{"compound": "LiSr2Ge3", "space_group": "Pnnm", "method": "DFT (PBEsol)", "lattice parameter a [Å]": 11.01, "b-axis length [Å]": 11.73, "c [Å]": 4.562, "ρ [g/cc]": 4.508, "mean nearest-neighbor separation [Å]": 2.770, "shortest bond length from Li to its first coordination sphere [Å]": 2.763}
{"compound": "PbZnSSe", "space_group": "P3m1", "system": "-0.75% uniaxial strain along [1-100]", "method": "PBE+D3(BJ)", "lattice parameter a [Å]": 3.898, "c [Å]": 15.21, "ρ [g/cc]": 6.333, "mean nearest-neighbor separation [Å]": 2.548, "shortest bond length from Se to its first coordination sphere [Å]": 2.758, "longest Se bond length in the first coordination shell [Å]": 2.806}
{"compound": "Cu3AsP2Cl2", "space_group": "Fmm2", "system": "pressure: 3 GPa", "method": "DFT (PBE)", "lattice parameter a [Å]": 6.437, "b-axis length [Å]": 7.996, "c [Å]": 12.19, "ρ [g/cc]": 4.216, "mean nearest-neighbor separation [Å]": 2.279, "shortest bond length from As to its first coordination sphere [Å]": 2.290}
{"compound": "rhombohedral Sb", "system": "(0001)-plane biaxial strain: +0.5%", "method": "DFT (PBEsol)", "lattice parameter a [Å]": 4.348, "c [Å]": 11.00, "ρ [g/cc]": 6.737, "mean nearest-neighbor separation [Å]": 2.937, "shortest bond length from Sb to its first coordination sphere [Å]": 2.937, "longest Sb bond length in the first coordination shell [Å]": 3.300, "lab value": "unstrained Sb (hexagonal, R-3m): density = 6.684 g/cm³ (298 K); unstrained Sb (rhombohedral, R-3m): a = 4.307, c = 11.273 Å (hexagonal axes)"}
{"compound": "CoNiSi2As2", "space_group": "R3m", "method": "DFT (PBE)", "lattice parameter a [Å]": 4.081, "c [Å]": 18.54, "ρ [g/cc]": 6.027, "mean nearest-neighbor separation [Å]": 2.386}
{"compound": "LuAlO3", "space_group": "Imma", "method": "r2SCAN meta-GGA", "lattice parameter a [Å]": 5.167, "b-axis length [Å]": 7.409, "c [Å]": 5.190, "ρ [g/cc]": 8.355, "mean nearest-neighbor separation [Å]": 1.946, "shortest bond length from O to its first coordination sphere [Å]": 1.875, "lab value": "LuAlO3 (Pnma): density = 8.4 g/cm³ (298 K, Ce-activated)"}
{"compound": "BaMn2Ga2O6", "space_group": "I-42m", "method": "PBE+U", "lattice parameter a [Å]": 10.29, "c [Å]": 7.453}
{"compound": "SnSi5Ge6", "space_group": "P-4m2", "method": "DFT (PBEsol)", "lattice parameter a [Å]": 3.988, "c [Å]": 16.97, "ρ [g/cc]": 4.276, "mean nearest-neighbor separation [Å]": 2.431}
{"compound": "Na3CaYSe4", "space_group": "P-43m", "method": "DFT (PBEsol)", "lattice parameter a [Å]": 6.481, "ρ [g/cc]": 3.134, "mean nearest-neighbor separation [Å]": 2.792}
{"compound": "Ir2NiCuAl4", "space_group": "Cmmm", "system": "+2.4% uniaxial strain along [010]", "method": "DFT (PBEsol)", "lattice parameter a [Å]": 5.862, "b-axis length [Å]": 12.09, "c [Å]": 2.932, "ρ [g/cc]": 9.828, "mean nearest-neighbor separation [Å]": 2.539, "shortest bond length from Al to its first coordination sphere [Å]": 2.514}
{"compound": "anti-CdI2-type Ta2C", "system": "(0001)-plane biaxial strain: +2%", "method": "DFT (PBEsol)", "lattice parameter a [Å]": 3.160, "c [Å]": 4.871, "ρ [g/cc]": 14.74, "mean nearest-neighbor separation [Å]": 2.199, "shortest bond length from C to its first coordination sphere [Å]": 2.199, "longest C bond length in the first coordination shell [Å]": 2.199, "lab value": "unstrained Ta2C (CdI2 type (C6), P-3m1): a = 3.1, c = 4.94 Å; unstrained Ta2C (P-3m1): density = 15.1 g/cm³ (298 K)"}
{"compound": "Li2TaNbO6", "space_group": "R3", "method": "DFT (PBEsol)", "lattice parameter a [Å]": 5.138, "c [Å]": 13.79, "ρ [g/cc]": 6.062, "mean nearest-neighbor separation [Å]": 1.932}
{"compound": "Ba3B6Ge2O16", "space_group": "P-1", "method": "DFT (PBEsol)", "lattice parameter a [Å]": 5.097, "b-axis length [Å]": 7.646, "c [Å]": 8.634, "ρ [g/cc]": 4.556, "mean nearest-neighbor separation [Å]": 1.600, "shortest bond length from O to its first coordination sphere [Å]": 1.343}
{"compound": "Zr12MnCoTe4", "space_group": "P-62m", "system": "(0001)-plane biaxial strain: +1%", "method": "DFT-LDA", "lattice parameter a [Å]": 7.756, "c [Å]": 7.016, "ρ [g/cc]": 7.809, "mean nearest-neighbor separation [Å]": 2.768, "shortest bond length from Mn to its first coordination sphere [Å]": 2.552, "longest Mn bond length in the first coordination shell [Å]": 2.552}
{"compound": "Sn2SeTe", "space_group": "P4/mmm", "method": "r2SCAN meta-GGA", "lattice parameter a [Å]": 4.385, "c [Å]": 6.216, "ρ [g/cc]": 6.168, "mean nearest-neighbor separation [Å]": 3.101, "shortest bond length from Sn to its first coordination sphere [Å]": 3.101, "longest Sn bond length in the first coordination shell [Å]": 3.108}
{"compound": "HfNb5N6", "space_group": "C2/m", "system": "-0.75% uniaxial strain parallel to [100]", "method": "DFT (PBE)", "lattice parameter a [Å]": 16.11, "b-axis length [Å]": 3.123, "c [Å]": 5.526, "ρ [g/cc]": 9.165, "mean nearest-neighbor separation [Å]": 2.194, "shortest bond length from Hf to its first coordination sphere [Å]": 2.168}
{"compound": "Cs2CoF4", "space_group": "I4/mmm", "method": "PBE+U", "lattice parameter a [Å]": 4.331, "c [Å]": 14.81}
{"compound": "NiAl", "space_group": "C2/m", "system": "+2% biaxial strain in the (010) plane", "method": "r2SCAN meta-GGA", "lattice parameter a [Å]": 11.33, "b-axis length [Å]": 2.660, "c [Å]": 5.146, "ρ [g/cc]": 5.701, "mean nearest-neighbor separation [Å]": 2.460, "shortest bond length from Ni to its first coordination sphere [Å]": 2.453, "lab value": "unstrained NiAl (B2, Pm-3m): density = 5.9 g/cm³"}
{"compound": "GeSi6C7", "space_group": "R3m", "method": "DFT (PBE)", "lattice parameter a [Å]": 3.118, "c [Å]": 53.56, "ρ [g/cc]": 3.592, "mean nearest-neighbor separation [Å]": 1.901}
{"compound": "ZrTiN2", "space_group": "R-3m", "system": "(0001)-plane biaxial strain: +2%", "method": "DFT (PBEsol)", "lattice parameter a [Å]": 3.171, "c [Å]": 14.92, "ρ [g/cc]": 6.409, "mean nearest-neighbor separation [Å]": 2.193, "shortest bond length from Zr to its first coordination sphere [Å]": 2.256, "longest Zr bond length in the first coordination shell [Å]": 2.256}
{"compound": "Gd2Rh3Al9", "space_group": "Cmcm", "method": "PBE+U", "lattice parameter a [Å]": 13.06, "b-axis length [Å]": 7.639, "c [Å]": 9.529, "lab value": "a = 13.054, b = 7.646, c = 9.512 Å (single crystal, 293 K, single-crystal X-ray diffraction, on the paper's own axes)"}
{"compound": "CrW3C2N2", "space_group": "Fmm2", "system": "(001)-plane biaxial strain: +1.2%", "method": "DFT (PBEsol)", "lattice parameter a [Å]": 5.609, "b-axis length [Å]": 5.734, "c [Å]": 9.787, "ρ [g/cc]": 13.83, "mean nearest-neighbor separation [Å]": 2.147, "shortest bond length from N to its first coordination sphere [Å]": 2.150}
{"compound": "CsCl-type LiAu", "method": "DFT (PBEsol)", "lattice parameter a [Å]": 3.056, "ρ [g/cc]": 11.86, "mean nearest-neighbor separation [Å]": 2.647, "shortest bond length from Au to its first coordination sphere [Å]": 2.647, "longest Au bond length in the first coordination shell [Å]": 2.647}
{"compound": "Cd3ZnTe2Se2", "space_group": "Amm2", "system": "-2.4% uniaxial strain parallel to [001]", "method": "r2SCAN meta-GGA", "lattice parameter a [Å]": 4.438, "b-axis length [Å]": 8.950, "c [Å]": 12.15, "ρ [g/cc]": 5.614, "mean nearest-neighbor separation [Å]": 2.627, "shortest bond length from Cd to its first coordination sphere [Å]": 2.644}